DFT results

1. (11-24)-oriented hexagonal As1 Mo2 Si1 surface [P-6m2, No. 187]: r²SCAN work function 4.4 eV
2. (210)-oriented cubic As8 Cd3 Si6 surface [P4332, No. 212]: r2SCAN+rVV10 (remark: perhaps lowered by a distortion) surface energy 0.9 J/m2
3. tetragonal Mo2 O7 Y2 [I41/a, No. 88]: r2SCAN+U largest atomic moment 1.15 μB, magnetisation 0.34 T, lead of parallel spins over the best other order 10 meV per magnetic atom
4. trigonal Sb1 Se1 [P-3m1, No. 164]: r2SCAN+D4 bulk modulus 32 GPa
5. trigonal disodium sulfite (Na2SO3) [P-3, No. 147]: r2SCAN+rVV10 volume 13 Å³/atom; vs observed: volume = 13.10 Å³/atom (diffraction)
6. cubic Al4 Cd1 O8 Zn1 [F-43m, No. 216]: r²SCAN density 4.92 g/cm³, energy above competing phases 31 meV/atom, cohesive energy 5.60 eV/atom
7. realgar (As4S4) [P21/c]: HSE theoretical least direct gap 2.68 eV
8. monoclinic indium sesquiselenide (In2Se3) [Cm, No. 8]: HSE theoretical least direct gap 1.41 eV, theoretical band gap with spin-orbit coupling 0.99 eV; vs observed: In2Se3 (phase not stated): smallest direct gap = 1.42 eV (direct); In2Se3 (α): band gap = 1.2 eV
9. tetragonal Ag1 Al1 Au1 In1 Te4 [I-4, No. 82]: r2SCAN+rVV10 density 6.31 g/cm³, energy above competing phases 30 meV/atom, cohesive energy 3.24 eV/atom
10. orthorhombic Bi5 Ga4 O11 [Pmc21, No. 26], wavelength: 555, thickness: 200: r2SCAN, for the best-conducting or the mean polarisation energy of the lowest plasmon for the best-conducting or the mean polarisation 1.03 eV
11. tetragonal C1 Nb1 Zr1 [P4/nmm, No. 129]: GGA-PBEsol density 7.42 g/cm³, energy above competing phases 66 meV/atom, states at Fermi level 0.63 per eV per atom
12. rhombohedral titanium (Ti) [R-3m, No. 166], (0001) surface plane: r2SCAN+D4 surface energy 2.1 J/m2; vs observed: Ti (phase not stated): mean surface energy = 1.69 J/m² (at melting point)